TaV₂W₂Si₁₀ [P6₂22, no. 180]
functional: r2SCAN
formation energy: -0.37 eV/atom

TlSbTeO₆ [Imma, no. 74], no spin
functional: r2SCAN
formation energy: -1.27 eV/atom

ScTaC [R-3m]
functional: r2SCAN
formation energy: -0.56 eV/atom

CaFe2O4-type BaLa₂O₄
functional: r2SCAN
formation energy: -3.43 eV/atom

YCrO3 [Pnma]
functional: r²SCAN+U
formation energy: -3.23 eV/atom

Ti3BiTe [P4/nmm]
functional: r2SCAN
formation energy: -0.38 eV/atom

K₂SrAu₄ [R-3m, no. 166]
functional: r²SCAN+rVV10
formation energy: -0.44 eV/atom

Cs₂HgInBr₆ [Fm-3m, no. 225]
functional: r²SCAN+rVV10
formation energy: -1.33 eV/atom

BaMo₃O₁₀ [P2₁/c, no. 14]
functional: r²SCANh
formation energy: -2.33 eV/atom

Pb2OSe [C2/c]
functional: r2SCAN
formation energy: -0.91 eV/atom

Zr₃S [Cmcm, no. 63]
functional: r2SCAN
formation energy: -0.91 eV/atom

X2 phase Y₂SiO₅
functional: HSE06
formation energy: -3.52 eV/atom
measured: formation enthalpy -2868 kJ/mol (high-temperature drop solution calorimetry)

Zr₂CdN [P6₃/mmc, no. 194]
functional: r2SCAN
formation energy: -1.07 eV/atom

cubic perovskite BaSnO₃
functional: HSE06
formation energy: -2.25 eV/atom

Ni3RhGa4 [R3]
functional: PBEsol
formation energy: -0.48 eV/atom

TbS [Pm-3m, no. 221]
functional: r2SCAN
formation energy: -1.92 eV/atom